Simulation summary

[r²SCAN] intermetallic ScAgGa [P6₃/mmc, no. 194]: unit cell dimension a = 4.454 Å, unit-cell parameter c = 6.434 Å
[r²SCAN] Ca₂MnSbO₆ [C2/m, no. 12], arsenic substitutional on antimony, 1 in 4 (remark: not the ground state): unit cell dimension a = 9.596 Å, lattice parameter b = 5.363 Å, unit-cell parameter c = 5.360 Å, average bond length at the dopant site (6 nearest neighbors) = 1.859 Å, relative variation of the volume per atom = -1.997 %
[PBEsol] Sc₄CN [P2/m, no. 10]: unit cell dimension a = 5.530 Å, lattice parameter b = 3.226 Å, unit-cell parameter c = 5.604 Å
[r²SCAN] intermetallic Mg₄Rh₅Zn [P4/mmm, no. 123]: unit cell dimension a = 3.071 Å, unit-cell parameter c = 15.34 Å
[r²SCAN] barium calcium nickel silicide (BaCaNi₂Si₂) [P4mm, no. 99], copper substitutional on nickel, 1 in 8: unit cell dimension a = 4.009 Å, unit-cell parameter c = 8.689 Å, average bond length at the dopant site (4 nearest neighbors) = 2.344 Å, relative variation of the volume per atom = 0.037 %
[r²SCAN] L10 NbIr: unit cell dimension a = 2.860 Å, unit-cell parameter c = 3.873 Å; vs experiment: a = 2.85, c = 3.861 Å (diffraction)
[PBEsol] intermetallic U₂Rh₂In [P4/mbm, no. 127]: unit cell dimension a = 7.540 Å, unit-cell parameter c = 3.478 Å; vs experiment: a = 7.553 Å (X-ray diffraction)
[HSE06] LaOAt, atomically thin sheet: unit cell dimension a = 4.171 Å, thickness excluding van der Waals radii = 6.395 Å
[r2SCAN+rVV10] TiMoSe₂Te₂ [P3m1, no. 156], iodine substitutional on tellurium (next to 3 Mo), 25% I: unit cell dimension a = 3.524 Å, unit-cell parameter c = 13.48 Å, average bond length at the dopant site (3 nearest neighbors) = 2.828 Å, relative variation of the volume per atom = 0.371 %
[r²SCAN] calcium zirconium nitride (CaZr₃N₄) [P6₃/mmc, no. 194], hafnium substitutional on zirconium (site 2 of 2), 1 in 18: unit cell dimension a = 3.264 Å, unit-cell parameter c = 21.87 Å, average bond length at the dopant site (6 nearest neighbors) = 2.238 Å, relative variation of the volume per atom = -0.139 %
[r²SCAN] Zn₂Sn₂PAs₃ [C2, no. 5], cadmium substitutional on zinc, 1 in 12: unit cell dimension a = 13.05 Å, lattice parameter b = 5.839 Å, unit-cell parameter c = 5.819 Å, average bond length at the dopant site (4 nearest neighbors) = 2.600 Å, relative variation of the volume per atom = 0.987 %
[r²SCAN] scandium tin antimonide (Sc₈SnSb₅) [I4̄, no. 82], lead substitutional on antimony (site 1 of 2), 1 in 10: unit cell dimension a = 8.720 Å, unit-cell parameter c = 8.687 Å, average bond length at the dopant site (8 nearest neighbors) = 3.043 Å, relative variation of the volume per atom = 0.489 %